{"formula": "monoclinic bismuth manganese trioxide", "sg": "C2/c", "xc": "optB88-vdW", "mean atomic volume [A^3/atom]": 12.3}
{"formula": "hexagonal chromium gallium carbide", "sg": "P6_3/mmc", "measured": "a = 2.884, c = 12.605 Å (powder XRD)", "xc": "r2SCAN", "unit cell dimension c [angstrom]": 12.475}
{"formula": "Ba2ZnWO6", "sg": "Fm-3m", "xc": "r2SCAN", "ion-clamped dielectric constant": 4.57}
{"formula": "indium(III) antimonide-I", "measured": "longitudinal speed of sound = 3.4 km/s, transverse speed of sound = 1.91 km/s (293 K), Debye temperature = 207 K", "xc": "r²SCAN+D4", "longitudinal sound speed [km s⁻¹]": 3.65, "shear wave velocity [km s⁻¹]": 2.00, "Debye temperature TD [K]": 202}
{"formula": "chalcopyrite copper indium selenide", "sg": "I-42d", "measured": "formation enthalpy = -200 kJ/mol", "xc": "vdW-DF-cx", "formation enthalpy [eV atom⁻¹]": -0.38}
{"formula": "tetragonal RbPb2Br5", "sg": "I4/mcm", "measured": "volume = 32.05 Å³/atom (diffraction)", "xc": "PBEsol", "mean atomic volume [A^3/atom]": 31.7}
{"formula": "rhombohedral neodymium aluminum oxide", "sg": "R-3c", "xc": "r²SCAN0", "ion-clamped dielectric constant": 3.89}
{"formula": "siderite (FeCO3)", "sg": "R-3c", "measured": "ordered moment = 5 μB (calcite type, for Fe, neutron diffraction)", "xc": "BLYP", "m_spin(Fe) [μB]": 3.35}
{"formula": "tetragonal Ba2Cu3O4Cl2", "sg": "I4/mmm", "measured": "a = 5.519, c = 13.834 Å (single crystal, single-crystal X-ray diffraction)", "xc": "SCAN", "cell parameter a [angstrom]": 5.482, "unit cell dimension c [angstrom]": 14.112}
{"formula": "cubic disodium telluride", "sg": "Fm-3m", "measured": "a = 7.329 Å (antifluorite)", "xc": "vdW-DF-cx", "cell parameter a [angstrom]": 7.321}
{"formula": "orthorhombic Pd2Ga", "sg": "Pnma", "measured": "a = 5.483, b = 4.056, c = 7.786 Å (295 K, diffraction, on the paper's own axes)", "xc": "vdW-DF3-opt2", "cell parameter a [angstrom]": 5.528, "b [angstrom]": 4.071, "unit cell dimension c [angstrom]": 7.833}
{"formula": "columbite manganese(II) niobate", "xc": "PBE+D3", "remark": "D3 may have made this false", "formation enthalpy [eV atom⁻¹]": -2.45}